calcite-type MgCO3, +1% biaxial strain in the (0001) plane
functional: PBE+D4
volume: 10 Å³ per atom
measured: unstrained MgCO3 (R-3c): volume = 9.31 Å³/atom (diffraction)

rock-salt NaCl (space group Fm-3m), -1.5% biaxial strain in the (001) plane
functional: SevenNet-0+D3(BJ) (machine-learned potential)
volume: 21 Å³ per atom
measured: unstrained NaCl (Fm-3m): volume = 22.19 Å³/atom (diffraction)

PbH2 (space group P42/mnm)
functional: PET-MAD-S 1.6 (machine-learned potential)
remark: doubtful: it relaxed to a cell whose proportions differ from the given one's by over 8%
volume: 16 Å³ per atom

GaN, -2% biaxial strain in the (0001) plane
functional: GFN1-xTB (tight binding)
volume: 13 Å³ per atom
measured: unstrained GaN (P63mc): volume = 11.52 Å³/atom (diffraction)